Computed values

zinc-blende HgSe (space group F-43m), +1.5% biaxial strain in the (001) plane | GGA-PBEsol | volume 29 Å³ per atom [expt.: unstrained HgSe (F-43m): volume = 27.98 Å³/atom (diffraction)]